Simulation summary

compound	space group	case	method	remark	result	measured
Mg2ZrRh4Ge	P4/mmm, tetragonal	-	r2SCAN+SOC	-	V/N 15.0 Å^3/atom	-
Cd2GeSiBi4	I-4	-	PET-MAD-S 1.6 (machine-learned potential)	metallic, and in good metals electrons carry most of the heat; the lattice part leaves out scattering by electrons, so may be too high	lowest zone-center optical phonon frequency (negative if imaginary) 25.66 cm⁻¹; direction-averaged lattice contribution to the thermal conductivity at room temperature 3.461 W/(m K); in-plane (⊥ c) lattice thermal conductivity at room temperature 3.547 W/(m K); κL,c(300 K) 3.289 W/(m K); average κL at room temperature (isotopically pure) 3.481 W/(m K)	-
K2S2O5	P2_1/m, monoclinic	-	PET-MAD-S 1.6+D3(BJ) (machine-learned potential)	without LO-TO splitting	highest optical phonon frequency at Γ 1154 cm⁻¹	-
HgTe	F-43m	-	PBEsol	-	shear modulus (VRH average) 13.79 GPa; aggregate Young's modulus Y (VRH) 37.32 GPa; C11 52.61 GPa; C12 37.27 GPa; C44 20.42 GPa; ν_VRH 0.353	shear modulus = 14.7 GPa, Young's modulus = 39.4 GPa (290 K, Hill average from single-crystal stiffnesses), C11 = 53.86 GPa (single crystal, 290 K, ultrasonic), C12 = 38.1 GPa (zincblende, 290 K), C44 = 21.2 GPa (300 K), Poisson's ratio = 0.344 (isotropic average of measured elastic constants)
NiAs-type BaO	P63/mmc	started as P63/mmc	PBEsol	-	crystal density 6.412 g cm⁻³; average nearest-neighbor distance ⟨dNN⟩ 2.711 Å; unit-cell edge length a 3.745 Å; c-axis length 6.537 Å; shortest interatomic distance involving Ba 2.711 Å	BaO (cubic, Fm-3m): density = 5.992 g/cm³ (single crystal, 298 K)
Cd4S2SeTe	C2/m, monoclinic	-	optPBE-vdW	-	V/N 23.9 Å^3/atom	-
L12 ZrPt3	-	+1.5% equibiaxial strain in (001)	MACE-MPA-0 (machine-learned potential)	without LO-TO splitting	highest optical phonon frequency at Γ 182 cm⁻¹	-
HgZn4Se2Te3	R3m, rhombohedral	[11-20] axis strained uniaxially by +2.4%	r²SCAN	-	c-axis length 52.27 Å; crystal density 6.000 g cm⁻³; average nearest-neighbor distance ⟨dNN⟩ 2.579 Å; shortest Se nearest-neighbour distance 2.460 Å; d_max from Se to its first coordination shell 2.645 Å; mean transverse strain ε_trans -0.707 %	-
TlRbHgTe	F-43m, cubic	-	WC	-	electron band mass 0.42 m_e	-
CoCuAl	I4mm, tetragonal	[110] axis strained uniaxially by -2.4%	BEEF-vdW	-	theoretical bandgap energy 0.00 eV	-
MgZnO2	P4/mmm	+0.5% uniaxial strain along [110]	rigid-ion Morse (force field)	-	V/N 9.3 Å^3/atom	-
NaLi2AgI4	I-42m, tetragonal	ε = -4.5% along [110], all other strain components zero	r2SCAN+D4	-	E(ε) − E(0) 5.382 meV/atom; uniaxial stress σ (positive in tension) -1.108 GPa	-
FeCo2Rh	I-4m2, tetragonal	under 4 GPa	r²SCAN	-	theoretical bandgap energy 0.00 eV	-
aluminum orthoniobate	Pnc2, orthorhombic	[100] axis strained uniaxially by +0.8%	SevenNet-0 (machine-learned potential)	-	E(ε) − E(0) 0.535 meV/atom; uniaxial stress σ (positive in tension) 2.044 GPa	-
GeSi3	Pmmn, orthorhombic	-	r²SCAN	-	unit-cell edge length a 3.884 Å; unit-cell parameter b 7.770 Å; c-axis length 5.484 Å; crystal density 3.148 g cm⁻³; average nearest-neighbor distance ⟨dNN⟩ 2.361 Å; shortest Ge nearest-neighbour distance 2.394 Å	-
barium metavanadate	C2/m, monoclinic	-	PBEsol	-	average nearest-neighbor distance at the 6-coordinate Ba site 2.609 Å	-